Computed values

## MnAl12 intermetallic in Im-3
MACE-MPA-0 (machine-learned potential) results
V/N: 16 Å³/atom

## In3GaTe3Se in Immm
WC results
V/N: 28 Å³/atom

## magnesium cadmium sulfide MgCd5S6 in P31m
DFT (PBEsol) results
V/N: 24 Å³/atom

## CrB-type SrSi in Cmcm
DFT (PBE) results
V/N: 28 Å³/atom
measured: volume 27.64 Å³/atom (diffraction)

## W2Ta intermetallic in P-3m1
PET-MAD-S 1.6 (machine-learned potential) results
V/N: 17 Å³/atom

## fluorite-type Al2Cu in Fm-3m
MACE-MPA-0 (machine-learned potential) results
V/N: 16 Å³/atom
measured: Al2Cu (I4/mcm): volume 14.96 Å³/atom (diffraction)

## Sb2Se2Te in Cm
PBE+D3(BJ) results
V/N: 28 Å³/atom
measured: Sb2Se2Te (R3m): volume 28.79 Å³/atom (diffraction)

## lithium platinum antimonide Li2PtSb in F-43m
DFT (PBE) results
V/N: 16 Å³/atom

## Mg2H4MoWO10 in P1
MACE-MPA-0 (machine-learned potential) results
V/N: 13 Å³/atom

## TiMo2 in P21/m
EAM (force field) results
V/N: 16 Å³/atom

## Ni3Cu in I4/mmm
PET-OMat-S (machine-learned potential) results
V/N: 11 Å³/atom

## MgCdSTe in P3m1
DFT (PBEsol) results
V/N: 29 Å³/atom

## K2ZnS2O6 in R-3m
SevenNet-0 (machine-learned potential) results
V/N: 14 Å³/atom

## copper antimonide Cu2Sb in P4/nmm
PET-OMAD-S (machine-learned potential) results
V/N: 16 Å³/atom
measured: volume 16.28 Å³/atom (diffraction)

## scandium gallium tantalum oxide ScGaTa2O8 in Cm
DFT (PBE) results
V/N: 13 Å³/atom

## iron nickel boride FeNiB2 in Amm2
DFT (PBEsol) results
V/N: 8 Å³/atom